Computed values

LDA predicts that a (010)-oriented surface of ordered Ta₀.₅Nb₀.₅P (Imm2) (8.4 Å film) has an E_vac − EF of 4.66 eV.
vdW-DF2 predicts that a (010)-oriented surface of NiPdSi₂ (Pmn2₁) (16.1 Å film) has an E_vac − EF of 4.80 eV.
PBEsol gives a (100)-oriented surface of C11b PdTi₂ (7.7 Å film) an E_vac − EF of 3.76 eV.
PBEsol predicts that the (100) surface of MnFe6 (C2/m) (8.9 Å film) has an E_vac − EF of 3.92 eV.
r2SCAN+SOC gives a (001)-oriented surface of NaCl-type indium monotelluride (12.6 Å film) an E_vac − EF of 4.39 eV.
PBEsol predicts that a (001)-oriented surface of rutile iridium oxide (7.9 Å film) has an E_vac − EF of 5.06 eV.
PBEsol gives a (010)-oriented surface of NiCoSi₂ (Pmn2₁) (5.2 Å film) an E_vac − EF of 5.01 eV.
BLYP gives a (101̄0)-cut slab of Hg₂Na (about 14 Å thick) an E_vac − EF of 2.63 eV.
PBE gives a (112̄0)-oriented surface of V₂CO (R3̄m) (5.9 Å film) an E_vac − EF of 3.86 eV.
rev-vdW-DF2 predicts that a 2D slab of WNbSe₄ (Cm) (2 layers) has an E_vac − EF of 5.63 eV.
Measurements on RuO2 (P42/mnm) find a work function of 5 eV. LDA gives the (001) surface of RuO2 (P42/mnm) (7.7 Å film) an E_vac − EF of 4.76 eV.
PBE gives a (100)-oriented surface of WTa₄C₅ (I4/m) (7.1 Å film) an E_vac − EF of 3.83 eV.
PBE gives a 2D slab of FeRuCl₆ (R3) (2 layers) an E_vac − EF of 6.25 eV.
PBEsol gives a (100)-oriented surface of ordered Ta₀.₅Nb₀.₅As₀.₅P₀.₅ (Imm2) (10.1 Å film) an E_vac − EF of 4.76 eV.
PBEsol+D3(BJ) gives a (101̄0)-cut slab of sodium bismuthide (about 9 Å thick) an E_vac − EF of 3.11 eV.
Experimentally, Zr (P63/mmc) has a work function of 4.05 eV (photoelectric measurement). PBE gives the (10-10) surface of α-Zr (P63/mmc) (16.5 Å film) an E_vac − EF of 3.78 eV.